Calculated properties

rVV10 run on H2SO4 (space group C2/c), at 6 GPa finished: calculated smallest direct gap = 6.476 eV
rVV10 run on NbF4 (space group I4/mmm), -2% uniaxial strain along [100] finished: lowest optical phonon at the zone centre (negative if imaginary) = 94.65 cm⁻¹
r2SCAN+D3(BJ) run on SnBr2I2 (space group #15), at 3 GPa (remark: without LO-TO splitting) finished: top optical phonon = 268 cm⁻¹
PBEsol run on MgZn4Se5 (space group #166) finished: lowest optical phonon at the zone centre (negative if imaginary) = -65.42 cm⁻¹
r2SCAN run on Na3LuBrCl5 (space group #1) finished: volume = 27 Å³ per atom
TASK run on CsMgSb (space group P4/nmm) finished: hole mass (harmonic mean over directions) = 0.642 m_e
PBEsol run on RbCoF6 (space group #166), on the lattice of RbIrF6 (remark: without LO-TO splitting) finished: top optical phonon = 655 cm⁻¹
WC run on CdSc3N (space group #221) (remark: doubtful: it includes the strain energy of another functional's geometry) finished: energy of formation = -1.2 eV per atom
r2SCAN run on Ag2HgGeS4 (space group I-42m) finished: volume = 23 Å³ per atom
HSE06 run on rock-salt ScS (space group #225), +2.4% uniaxial strain along [110] finished: calculated band gap = 0.0 eV [lab value: unstrained ScS (Fm-3m): band gap = 0 eV (metallic, no gap)]
PBEsol run on TiRh5 (space group #65), at 15 GPa finished: lowest optical phonon at the zone centre (negative if imaginary) = 160.8 cm⁻¹
BLYP+D3(BJ) run on CsSr2O6I (space group R3) finished: energy of formation = -2.0 eV per atom